First-principles data

With DFT (PBEsol), we obtain for Fr2NaInF6 [Fm-3m] a static dielectric constant ε0 of 7.8.
Calculations on PtMn3 [Pm-3m] (+1% biaxial strain parallel to (110)) with WC yield a calculated electronic band gap of 0.00 eV. In experiments on unstrained PtMn3 (cubic L1_2, Pm-3m), the band gap is 0 eV (metallic, no gap).
Calculations on GeSbSe3 [R-3] with SevenNet-l3i5+D3(BJ) (machine-learned potential) (remark: without LO-TO splitting) yield a highest Γ-point phonon frequency of 288 1/cm.
Calculations on ordered Al0.6Ga0.4P0.2As0.8 [Imm2] (external pressure of 1 GPa) with DFT (r2SCAN) yield a lowest q = 0 optical phonon frequency ν_opt (minus sign if imaginary) of 70.88 1/cm.